Zr$_4$PSe$_5$ (C2/m) | GFN1-xTB (tight binding) | volume 23.7 Å³/atom
Ge$_3$Cl$_2$Br$_4$ (P$\bar{3}$m1) | r2SCAN+rVV10 | volume 27.8 Å³/atom
chalcopyrite CdSnAs$_2$ (I$\bar{4}$2d) | DFT (r2SCAN) | volume 28.4 Å³/atom
stannite Cu$_2$ZnGeSe$_4$, +1% uniaxial strain along [110] | DFT (PBEsol) | volume 21.5 Å³/atom; vs measured: unstrained Cu2ZnGeSe4 (I-42m): volume 21.73 Å³/atom (diffraction)